Simulation summary

Within r²SCAN+SOC, Br1 I1 Nb1 Te2 (space group P-1, triclinic) is found to have a calculated direct band gap of 0.529 eV.

Ga2 Li1 Rb1 S4 (space group I-4, tetragonal) ((100) in-plane biaxial strain of +3%) was studied in HSE06, where its calculated direct band gap equals 3.366 eV, its ΔE vs. the undeformed cell equals 6.914 meV/atom and its average in-plane stress (σxx + σyy)/2 (tensile > 0) equals 1.475 GPa.

silver thioarsenate (space group Pmn21, orthorhombic) was studied in r²SCANh+SOC, where its calculated direct band gap equals 1.552 eV.

Within HSE06, Au2AsPO8 (space group C2) (+3.6% uniaxial strain along [010], other dimensions held) is found to have a calculated direct band gap of 3.538 eV.

Al2 Ga1 In1 P2 Sb2 (space group P2, monoclinic) was studied in M06, where its calculated direct band gap equals 1.405 eV.

hexagonal delafossite ScCuO2 (-2% [1-100] uniaxial strain) was studied in r²SCAN+D3(BJ)-ATM, where its calculated direct band gap equals 2.547 eV. In the lab, unstrained ScCuO2 (3-layer polytype, R-3m) shows an optical gap of 3.88 eV (powder, UV-vis absorption spectra).

P3 Sr1 (space group C2/m, monoclinic) was studied in r²SCANh, where its calculated direct band gap equals 1.602 eV.

Within HSE06+D3(BJ), Cl1 Sb1 Se1 (space group C2/m, monoclinic) is found to have a calculated direct band gap of 2.049 eV.